DFT results

GdAuSi2 (Immm) | PBE+U | heat of formation -0.5 eV per atom
Ge3C (P-3m1) | PBEsol (remark: doubtful: it includes the strain energy of another functional's geometry) | heat of formation 1.0 eV per atom
Sr₂ZnTeO₆ (I4/m, No. 87) | PBEsol | heat of formation -2.1 eV per atom
Ga₄GeTe₈ (C2/m, No. 12) | PBE+D3(BJ) | heat of formation -0.1 eV per atom
In₂S₂Te (I4/mmm, No. 139) | PBE+D3 (remark: doubtful: it includes the strain energy of another functional's geometry) | heat of formation -0.1 eV per atom
Nb6AlSb (Pm-3) | PBE | heat of formation -0.2 eV per atom
Sn₂GeSi (P3m1, No. 156) | r2SCAN+rVV10 (remark: doubtful: it includes the strain energy of another functional's geometry) | heat of formation 0.1 eV per atom
2H-tantalum disulphide | LDA (remark: doubtful: it includes the strain energy of another functional's geometry) | heat of formation -1.2 eV per atom; vs measured: formation enthalpy = -354 kJ/mol (powder, Kubaschewski's thermochemical tables)
MnCo₃ (P6̄m2, No. 187) | PBE | heat of formation 0.1 eV per atom
RhAl₃ (Pm3̄m, No. 221) | PBE | heat of formation -0.5 eV per atom
TaNbP₂ (Cm, No. 8) | PBE | heat of formation -1.0 eV per atom
Cs₄Au₆S₅ (P31m, No. 157) | PW91 | heat of formation -0.7 eV per atom
Co₂PdNi (Pmmm, No. 47) | PET-OMat-S (machine-learned potential) | heat of formation 0.1 eV per atom
potassium tetrafluorogallate (KGaF₄) (I4̄m2, No. 119) | PBEsol | heat of formation -2.6 eV per atom
VCo2Si (Fm-3m) | PBE | heat of formation -0.4 eV per atom
MoRu2Al (Fm-3m) | PBE | heat of formation -0.3 eV per atom
MoSi₃C₄ (P3m1, No. 156) | r2SCAN | heat of formation -0.1 eV per atom
HfTi₃NbN₅ (R3m, No. 160) | SevenNet-l3i5 (machine-learned potential) | heat of formation -1.6 eV per atom
MoWO₆ (P4mm, No. 99) | r2SCAN (remark: doubtful: it includes the strain energy of another functional's geometry) | heat of formation -2.2 eV per atom
Ag₂CuSn (Pmn2₁, No. 31) | PW91 (remark: doubtful: it includes the strain energy of another functional's geometry) | heat of formation 0.1 eV per atom
dicopper sulfide (Cu₂S) (Pn3̄m, No. 224) | PET-OMAD-S (machine-learned potential) | heat of formation 0.0 eV per atom; vs measured: Cu2S (α): formation enthalpy = -79.5 kJ/mol (298.15 K)
Nb₂S₅ (Cmmm, No. 65) | LDA | heat of formation -0.7 eV per atom
PbZnTe₂ (P6₃mc, No. 186) | PBEsol (remark: doubtful: it includes the strain energy of another functional's geometry) | heat of formation -0.2 eV per atom
K₂Na₄Mn₃O₆ (C2/c, No. 15) | PBE+U | heat of formation -1.6 eV per atom